Computed values

According to DFT (PBEsol), L1₀-ordered AuAg ((100) in-plane biaxial strain of +0.5%) has a volume of 17.0 Å³/atom.
At the PET-OMat-S (machine-learned potential) level, CoCu<sub>2</sub>Pd<sub>3</sub>In<sub>6</sub> (space group P2/m) shows a volume of 19.8 Å³/atom.
At the DFT (PBEsol) level, LuFe6Ge3Si3 (space group P-6m2) (no spin) shows a volume of 12.6 Å³/atom.
According to GFN1-xTB (tight binding), rock salt GaAs (space group Fm-3m) has a volume of 19.6 Å³/atom. Experiment gives GaAs (F-43m) a volume of 22.59 Å³/atom (diffraction).
According to SevenNet-l3i5 (machine-learned potential), Fe<sub>3</sub>CoPtNi (space group P4mm) ((001) in-plane biaxial strain of +0.5%) has a volume of 11.9 Å³/atom.
At the Tersoff (force field) level, SiO<sub>2</sub> (space group Pna2<sub>1</sub>) (+3% [001] uniaxial strain) shows a volume of 15.9 Å³/atom. In experiments on unstrained SiO2 (P3221), the volume is 12.57 Å³/atom (diffraction).
At the PET-OMat-S (machine-learned potential) level, smithsonite (ZnCO<sub>3</sub>) shows a volume of 9.8 Å³/atom. In the lab, ZnCO3 (R-3c) shows a volume of 9.39 Å³/atom (diffraction).
According to GFN1-xTB (tight binding), Ag5FI4 (space group I4/mmm) has a volume of 28.1 Å³/atom.
At the DFT (PBEsol) level, δ-WN (+0.75% [11-20] uniaxial strain) shows a volume of 10.1 Å³/atom. Experimentally, unstrained WN (P-6m2) has a volume of 10.23 Å³/atom (diffraction).
According to DFT (PBE), CoZn (space group P-6m2) ((0001) in-plane biaxial strain of +0.75%) has a volume of 12.4 Å³/atom.
At the PBE+D3(BJ) level, TiSn2SSe5 (space group P3m1) (-1.5% uniaxial strain along [11-20]) shows a volume of 23.3 Å³/atom.
At the PET-OMat-S (machine-learned potential) level, CrPdOSe (space group Pm) (-1.5% [100] uniaxial strain) (remark: doubtful: it relaxed to a cell whose proportions differ from the given one's by over 8%) shows a volume of 15.9 Å³/atom.
At the MACE-MPA-0 (machine-learned potential) level, rock salt CdTe (space group Fm-3m) ((001) in-plane biaxial strain of -3%) shows a volume of 28.0 Å³/atom. In experiments on unstrained CdTe (F-43m), the volume is 34.01 Å³/atom (diffraction).
According to GFN1-xTB (tight binding), V<sub>4</sub>CN<sub>3</sub> (space group Pm-3m) (-1.2% [001] uniaxial strain) has a volume of 8.4 Å³/atom.
At the DFT (PBE) level, orthorhombic Sr<sub>2</sub>Si ((010) in-plane biaxial strain of +1.5%) shows a volume of 34.2 Å³/atom. As measured, unstrained Sr2Si (Pnma) has a volume of 33.35 Å³/atom (diffraction).
At the PET-OMat-S (machine-learned potential) level, AlGa<sub>2</sub>P<sub>3</sub> (space group Imm2) (under 8 GPa) shows a volume of 19.2 Å³/atom.